First-principles data

* Cu4ZnCdO8 [F-43m]: DFT-LDA (remark: doubtful) formation enthalpy -0.85 eV per atom
* nickel platinum germanide Ni6PtGe4 [P3m1]: BEEF-vdW (remark: doubtful: it includes the strain energy of another functional's geometry) formation enthalpy -0.18 eV per atom
* Ti2VIr2CoAl2 [I222]: r2SCAN meta-GGA volume 14.0 Å3/atom
* YAB (YAl3B4O12) [R32], external pressure of 12 GPa: HSE12s calculated direct gap E_g,dir 7.981 eV; vs measured: YAl3B4O12 (R32) at ambient pressure: optical gap = 7.5 eV (ultraviolet transmission cutoff)
* lithium vanadium selenide LiVSe2 [R3m], (0001)-plane biaxial strain: +0.75%: r2SCAN meta-GGA volume 17.1 Å3/atom
* calcium ruthenium oxide CaRuO4 [I41/amd], (001)-plane biaxial strain: -3%, cell clamped out of plane: DFT (PBEsol) hole effective mass m_h* harmonically averaged over directions 2.639 m₀, maximum site-projected spin moment 0.970 Bohr magnetons, energy relative to the unstrained structure 16.67 meV per atom, average in-plane normal stress (+ tensile, − compressive) -6.218 GPa
* Pb3CdSeTe3 [Cm]: r2SCAN meta-GGA a-axis lattice constant 14.81 Å, lattice parameter b 4.442 Å, c-axis length 7.927 Å, ρ_calc 7.698 g/cc, mean nearest-neighbour (NN) spacing 3.006 Å, lattice parameter β (conventional cell) 98.37 °
* GeSb2Te4 [I-4m2]: MACE-MPA-0 (machine-learned potential) volume 32.1 Å3/atom
* barium magnesium sulfide Ba2MgS3 [P-3m1]: r2SCAN meta-GGA electron band mass 0.46 m₀
* intermetallic Ti2NiCd5 [I4/mmm]: DFT (PBEsol) K_0 103 GPa
* Sr2BiSbO6 [R-3], external pressure of 8 GPa: HSE06 hybrid DFT calculated direct gap E_g,dir 4.268 eV, hole effective mass m_h* harmonically averaged over directions 0.919 m₀
* CaFeOTe [P21/m]: PBEsol+DMFT calculated VBM–CBM gap 1.50 eV